Calculated properties

PBEsol predicts that Ge$_2$PbSn (Pmn2$_1$, #31) (under biaxial strain of -3% in the (001) plane) has a mean density of states in a window of roughly ±0.2 eV centred on E$_F$ of 0.117 states/eV per atom, a strain energy E$_s$ of 11.93 meV atom⁻¹ and a mean in-plane normal stress in the tension-positive convention of -2.225 GPa.
LAK predicts that MgPPd$_5$ (P4/mmm, #123) has a volume per atom of 16 Å³/atom.
r²SCAN+SOC gives B2 RuSi (remark: doubtful) a mean density of states in a window of roughly ±0.2 eV centred on E$_F$ of 0.101 states/eV per atom.
PBEsol predicts that beta-tin silicon (I4$_1$/amd, #141) has a mean density of states in a window of roughly ±0.2 eV centred on E$_F$ of 0.353 states/eV per atom and a ⟨v$_F$⟩ of 12.83 10⁵ m/s.
PBEsol gives As$_2$Br$_2$MnV (Pm, #6) (remark: doubtful) a mean density of states in a window of roughly ±0.2 eV centred on E$_F$ of 0.421 states/eV per atom and a spin polarisation in the vicinity of the Fermi level of 7.75 %.
PBE+D3(BJ) predicts that HLiN$_2$O$_6$ (R32, #155) has a lattice constant a of 4.525 angstrom, a lattice parameter c of 15.96 angstrom, a density of 2.322 g cm⁻³ and an average distance from each atom to its closest neighbor of 1.443 angstrom.
SCAN predicts that γ-titanium aluminide (P4/mmm, #123) (under an applied pressure of 9 GPa) has a theoretical bandgap energy of 0.0 eV. Measurements on TiAl (phase not stated) at ambient pressure find a band gap of 0 eV (metallic, no gap).
MACE-MPA-0+D3(BJ) (machine-learned potential) predicts that rock-salt AgCl (Fm-3m) (-1.5% uniaxial strain along [110]) has a volume per atom of 21 Å³/atom. As measured, unstrained AgCl (Fm-3m) has a volume of 21.33 Å³/atom (diffraction).
r2SCAN predicts that a 2D sheet of GaInS$_2$ (remark: without LO-TO splitting) has a highest-frequency Γ mode without LO–TO splitting of 328 cm⁻¹.
GW (G0W0@PBE) gives MgSe$_2$Zn (R3m, #160) a theoretical bandgap energy of 2.9 eV.
PBE+D3 predicts that 8H-zinc sulphide has a volume per atom of 20 Å³/atom. Experimentally, ZnS (P63mc) has a volume of 19.71 Å³/atom (8-layer polytype, diffraction).
PBE gives Ag$_2$AlO$_4$Sc (P-3m1, #164) an enthalpy of formation of -2.1 eV per atom.
rSCAN predicts that Al$_2$Ga$_2$N$_3$Sb (Pm, #6) (constrained to the Ga$_2$Al$_2$N$_3$As lattice) has a mean density of states in a window of roughly ±0.2 eV centred on E$_F$ of 0.150 states/eV per atom.
PBE+D3(BJ) gives CuSnO2 (I4mm) an enthalpy of formation of -0.9 eV per atom.
PBE gives NbO$_6$Pb$_2$Sc (Pmm2, #25) a lattice constant a of 4.013 angstrom, a b of 8.097 angstrom, a lattice parameter c of 4.448 angstrom, a density of 7.448 g cm⁻³, an average distance from each atom to its closest neighbor of 2.041 angstrom and a distance from niobium to the closest atom in its first coordination shell of 1.807 angstrom.
PBEsol predicts that Fe$_2$Mn (I4/mmm, #139) (-3% [110] uniaxial strain) (remark: doubtful) has a net magnetic moment μ of 0.7 μB/atom.
PBE predicts that CdMnO$_2$ (C2/m, #12) (uniaxial ε_[100] = +1.6%, ε$_⊥$ = 0) has a net magnetic moment μ of 0.0 μB/atom.
LDA gives Ag3Cu3Sn2 (Pm) (-0.75% uniaxial strain along [010]) a theoretical bandgap energy of 0.0 eV.
GFN1-xTB (tight binding) predicts that zinc-blende beryllium selenide (applied [110]–[001] shear of +1.5%) has a strain energy E$_s$ of 1.049 meV atom⁻¹ and a shearing stress (τ) of 1.316 GPa.
LDA gives GeSn$_2$Te$_3$ (P-3m1, #164) (+2.4% [1-100] uniaxial strain) a lattice constant a of 4.345 angstrom, a lattice parameter c of 10.62 angstrom, a density of 6.724 g cm⁻³, an average distance from each atom to its closest neighbor of 3.030 angstrom, a distance from tellurium to the closest atom in its first coordination shell of 2.957 angstrom and a longest Te bond length in the first coordination shell of 3.109 angstrom.
Tersoff (force field) gives silica (C2, #5) (under biaxial strain of -1% in the (001) plane) a volume per atom of 18 Å³/atom. In the lab, unstrained SiO2 (P3221) shows a volume of 12.56 Å³/atom (diffraction).
PBEsol gives MoO$_9$W$_2$ (P-3m1, #164) (+1.5% (0001) biaxial strain, out-of-plane dimension fixed) a strain energy E$_s$ of 9.194 meV atom⁻¹ and a mean in-plane normal stress in the tension-positive convention of 7.275 GPa.
PBE predicts that Ga$_2$O$_6$Zn$_3$ (R3m, #160) has a conduction-band effective mass of 0.20 mₑ.
MACE-MPA-0 (machine-learned potential) gives FeMgO$_2$ (Pmmm, #47) (under biaxial strain of -0.5% in the (001) plane) (remark: doubtful) a strain energy E$_s$ of 0.269 meV atom⁻¹ and a mean in-plane normal stress in the tension-positive convention of -0.834 GPa.
GFN1-xTB (tight binding) gives SiC (P-6m2) (+3.6% biaxial strain in the (0001) plane, other dimensions held) (remark: without LO-TO splitting) a highest-frequency Γ mode without LO–TO splitting of 709 cm⁻¹. Experiment gives unstrained SiC (3-layer polytype, F-43m) a highest zone-centre phonon of 795 cm⁻¹ (Raman).
LDA gives a sheet of SnSe2 an ionization energy of 6.1 eV.
PBEsol gives NbP$_2$Ta (Pmma, #51) a density of 8.868 g cm⁻³, an average distance from each atom to its closest neighbor of 2.515 angstrom, a lattice constant a of 6.430 angstrom, a b of 3.359 angstrom, a lattice parameter c of 5.822 angstrom and a mean bond length between the P site and its 6 nearest neighbours of 2.520 angstrom.
PET-OMat-S (machine-learned potential) predicts that Ag$_5$MnV (Cm, #8) (remark: not the ground state) has a lowest zone-centre optic mode frequency (negative when imaginary) of 76.73 cm⁻¹.
LDA predicts that CsF$_4$Ga (I-4m2, #119) has a θ$_D$^el of 203.1 K.
PBEsol predicts that FeCo3PdNi3 (P-4m2) has a lattice constant a of 3.543 angstrom, a lattice parameter c of 7.039 angstrom, a density of 9.680 g cm⁻³, an average distance from each atom to its closest neighbor of 2.462 angstrom, a distance from cobalt to the closest atom in its first coordination shell of 2.443 angstrom and a longest Co bond length in the first coordination shell of 2.552 angstrom.
LDA gives hieratite (potassium fluorosilicate) a theoretical smallest valence-to-conduction band gap at the same k-point of 7.811 eV. In experiments on it, the optical gap is 9.6 eV (powder, 7.3 K, exciton peak in synchrotron VUV luminescence excitation spectrum).
r2SCAN predicts that Hf$_3$O$_8$Sn (P-4m2, #115) (under an applied pressure of 6 GPa) has a volume per atom of 11 Å³/atom.